First-principles data

CrNiSi in Pnma, spins up-down-up-down / DFT (PBEsol) / volume 11.5 Å³/atom
AgAlO₂ in I4̄2d, no. 122 / DFT-LDA / volume 12.1 Å³/atom; vs measured: AgAlO2 (P63/mmc): volume = 11.09 Å³/atom (diffraction)
CaPt₂ZnSi in P4/nmm, no. 129 / r²SCAN-L / volume 18.1 Å³/atom
In₄NP₂As in P4̄m2, no. 115, Pmm2-ordered, unlike-pair fraction 57% / GFN1-xTB (tight binding) / volume 24.3 Å³/atom
MgPd₂Ga in Fm3̄m, no. 225 / DFT (PBEsol) / volume 14.7 Å³/atom
Na₂ThSb₂ in P3̄m1, no. 164 / DFT (PBEsol) / volume 30.9 Å³/atom
Ge₂Bi₂S₅ in P3̄m1, no. 164 / r²SCAN+rVV10 / volume 23.2 Å³/atom
VMoB₂ in Amm2, no. 38 / r2SCAN meta-GGA / volume 9.7 Å³/atom
NaCaIrH₆ in I4̄m2, no. 119 / HSE06 hybrid DFT / volume 10.3 Å³/atom
La₂Pt₅Si₂ in P4/mmm, no. 123 / DFT (PBEsol) / volume 18.1 Å³/atom
TiCu2Al in Fm-3m / SevenNet-0 (machine-learned potential) / volume 13.6 Å³/atom; vs measured: volume = 13.66 Å³/atom (diffraction)
KRbCd₂Ir₂Cl₁₂ in C2, no. 5, ε_[100] = +1%, uniaxial / PET-OMat-S (machine-learned potential) / volume 30.3 Å³/atom